First-principles data

1. TaNb₅N₆ in R32, #155, at 6 gigapascals: PET-OMat-S (machine-learned potential) cell volume per atom 10.9 A^3/atom
2. zirconium disulfide in Pca2₁, #29, at 7.5 gigapascals: DFT (r2SCAN) cell volume per atom 18.8 A^3/atom
3. CsCl-type CoTi: EAM (force field) cell volume per atom 14.2 A^3/atom
4. willemite-II silicon nitride: GFN1-xTB (tight binding) cell volume per atom 10.4 A^3/atom; vs experimental value: Si3N4 (P63/m): volume 10.40 Å³/atom (295 K, diffraction)
5. Ni3Au in Imm2, +1% biaxial strain in the (010) plane: DFT (PBEsol) cell volume per atom 12.3 A^3/atom
6. cubic perovskite CsCaF3 in Pm-3m: DFT (PBE) cell volume per atom 19.3 A^3/atom
7. ZrTaWC₃ in P3̄m1, #164, -1.6% uniaxial deformation along [11̄00]: DFT (PBEsol) cell volume per atom 11.1 A^3/atom
8. TiSn₃S₅Se₃ in Pm, #6: optB88-vdW cell volume per atom 24.0 A^3/atom
9. vanadium nitride in P6₃/mmc, #194: DFT (PBEsol) cell volume per atom 8.4 A^3/atom; vs experimental value: VN (Fm-3m): volume 8.79 Å³/atom (diffraction)
10. SiC in Pmma: DFT-LDA cell volume per atom 10.4 A^3/atom; vs experimental value: SiC (24-layer polytype, R3m): volume 10.37 Å³/atom (diffraction)
11. SiWO₅ in I4mm, #107, at 9 gigapascals: MACE-MPA-0 (machine-learned potential) cell volume per atom 14.4 A^3/atom
12. cubic cadmium telluride, -1% (110) biaxial strain: PET-OMAD-S (machine-learned potential) cell volume per atom 33.9 A^3/atom; vs experimental value: unstrained CdTe (F-43m): volume 34.01 Å³/atom (diffraction)
13. B2 cobalt aluminide in Pm3̄m, #221: DFT (PBEsol) cell volume per atom 11.3 A^3/atom
14. SnF2 in Fm-3m: DFT-LDA cell volume per atom 15.5 A^3/atom; vs experimental value: SnF2 (P212121): volume 18.11 Å³/atom (diffraction)
15. LuZn₃PAs₂ in P6̄m2, #187, +0.5% uniaxial deformation along [0001]: DFT-LDA cell volume per atom 23.7 A^3/atom
16. Pb₂ZrSnO₆ in R3m, #160: DFT (PBE) cell volume per atom 14.7 A^3/atom